- InAl2GaAs2Sb2 [Pm], +1.5% biaxial strain parallel to (010), zero out-of-plane strain: HSE06 hybrid DFT computed bandgap 0.60 eV
- ordered Cd0.5Zn0.5O [Pmc21]: evGW@r2SCAN computed bandgap 1.20 eV
- Pb2SnGeP4 [I-4]: HSE06 hybrid DFT computed bandgap 0.35 eV
- ordered Al0.5In0.5N [P-4m2]: DFT (PBEsol) computed bandgap 1.11 eV [measured: Al0.5In0.5N (alloy, wurtzite, P63mc): optical gap 2.56 eV (film, sputtered on sapphire, degenerate n-type 10^20-10^21 cm-3, Burstein-Moss shifted)]
- AlB2-type NbB2 [P6/mmm]: AM05 computed bandgap 0.00 eV [measured: band gap 0 eV (a metal, no gap)]
- IrRuCuAl [F-43m]: WC computed bandgap 0.00 eV
- MgGa4O7 [C2/c], at 3 GPa: r2SCAN+D3(BJ)-ATM computed bandgap 3.47 eV
- VWCN [Pmn21]: HSEsol computed bandgap 0.00 eV